{"formula": "CaF2-type PtGa2", "xc": "linear response in r2SCAN", "EPC constant λ": 0.69}
{"formula": "Y2Co3Al9", "sg": "Cmcm", "xc": "linear response in PBEsol", "EPC constant λ": 0.29}
{"formula": "Sr4CdSi7", "sg": "Fmm2", "xc": "linear response in r2SCAN", "EPC constant λ": 0.86}
{"formula": "rock-salt ScS", "sg": "Fm-3m", "xc": "linear response in PBEsol", "EPC constant λ": 0.73, "observed": "electron–phonon coupling constant = 0.61 (rocksalt, ceramic, by McMillan's formula, specific heat with McMillan formula)"}
{"formula": "Nb4MoGaAl2", "sg": "I4/mcm", "xc": "linear response in r2SCAN", "EPC constant λ": 0.44}
{"formula": "LiInGa2", "sg": "P4/mmm", "xc": "linear response in PBEsol", "EPC constant λ": 0.82}
{"formula": "Ti8N7", "sg": "P-3m1", "xc": "linear response in r2SCAN", "EPC constant λ": 0.56}
{"formula": "Be3AlTi4N7", "sg": "P3m1", "xc": "linear response in r2SCAN", "EPC constant λ": 0.64}
{"formula": "ScZr2N3", "sg": "P-3m1", "xc": "linear response in PBEsol", "EPC constant λ": 0.57}
{"formula": "TiMo2C2", "sg": "Cmcm", "xc": "linear response in r2SCAN", "EPC constant λ": 1.27}
{"formula": "ordered YSe0.75S0.25", "sg": "R-3m", "xc": "linear response in r2SCAN", "EPC constant λ": 0.55}
{"formula": "Ti3NbN4", "sg": "R-3m", "xc": "linear response in r2SCAN", "EPC constant λ": 0.53}
{"formula": "trigonal barium silicide", "xc": "linear response in r2SCAN", "EPC constant λ": 0.35}
{"formula": "NaC6", "sg": "R3m", "case": "spin-orbit: if heavy", "xc": "linear response in r2SCAN", "EPC constant λ": 0.99}
{"formula": "ZrNb2Ge6", "sg": "C222", "xc": "linear response in r2SCAN", "EPC constant λ": 0.25}
{"formula": "La3Rh9SiB5", "sg": "P-6m2", "case": "spin-orbit: if heavy", "xc": "linear response in r2SCAN", "EPC constant λ": 0.48}
{"formula": "VTc4Si3", "sg": "I4/mcm", "case": "spin-orbit: if heavy", "xc": "linear response in r2SCAN", "EPC constant λ": 1.44}
{"formula": "Nb5C4N", "sg": "R3m", "xc": "linear response in r2SCAN", "EPC constant λ": 1.13}
{"formula": "hexagonal PtPb", "xc": "linear response in PBEsol", "EPC constant λ": 0.76}
{"formula": "SrCu2Si", "sg": "R-3m", "xc": "linear response in r2SCAN", "EPC constant λ": 0.33}
{"formula": "Be3Ti4N6", "sg": "R3m", "xc": "linear response in PBEsol", "EPC constant λ": 0.48}
{"formula": "TmTa5B12", "sg": "P6/mmm", "xc": "linear response in r2SCAN", "EPC constant λ": 0.52}
{"formula": "Pt7Ga", "sg": "Fm-3m", "xc": "linear response in r2SCAN", "EPC constant λ": 0.61}
{"formula": "TmZnGa", "sg": "P63mc", "xc": "linear response in r2SCAN", "EPC constant λ": 0.10}